At the r2SCAN0 level, La2Zr2O7 (Fd-3m) shows a second-order elastic constant C33 of 298 GPa, a second-order elastic constant C44 of 100 GPa and a second-order elastic constant C66 of 100 GPa.
At the r2SCAN+D4 level, hcp magnesium (P63/mmc) shows a second-order elastic constant C33 of 76.6 GPa, a second-order elastic constant C44 of 23.0 GPa and a second-order elastic constant C66 of 20.0 GPa. In experiments on Mg (P63/mmc), the C33 is 61.5 GPa (hexagonal, single crystal, 298 K), the C44 is 16.67 GPa (hexagonal close-packed, single crystal, shear modulus in slip system, equal to 1/s44) and the C66 is 16.9 GPa (hexagonal, single crystal, 298 K).
At the LDA level, tetraberyllium boride (Be4B) (P4/nmm) shows a second-order elastic constant C33 of 335 GPa, a second-order elastic constant C44 of 184 GPa and a second-order elastic constant C66 of 114 GPa.
At the GGA-PBEsol level, corundum (alumina) shows a second-order elastic constant C33 of 466 GPa, a second-order elastic constant C44 of 141 GPa and a second-order elastic constant C66 of 155 GPa. Experimentally, it has a C33 of 501 GPa (corundum, 298 K), a C44 of 147 GPa (trigonal, single crystal, 298 K, adiabatic) and a C66 of 170.5 GPa (corundum, single crystal).
According to PBE+D3, sodalite-type Ca4Al6WO16 (I-43m) (remark: D3 may have made this false) has a second-order elastic constant C33 of 107 GPa, a second-order elastic constant C44 of 51.5 GPa and a second-order elastic constant C66 of 51.5 GPa.
According to r2SCAN+D3, iron aluminate spinel (remark: D3 may have made this false) has a second-order elastic constant C33 of 280 GPa, a second-order elastic constant C44 of 116 GPa and a second-order elastic constant C66 of 116 GPa. Measurements on FeAl2O4 (Fd-3m) find a C44 of 133.5 GPa (single crystal, MHz ultrasonics).
At the HSEsol level, monoclinic sodium nickel oxide shows a second-order elastic constant C33 of 233 GPa, a second-order elastic constant C44 of 73.7 GPa and a second-order elastic constant C66 of 101 GPa.
According to BLYP, alunite (KAl3(SO4)2(OH)6) has a second-order elastic constant C33 of 48.0 GPa, a second-order elastic constant C44 of 28.8 GPa and a second-order elastic constant C66 of 57.4 GPa.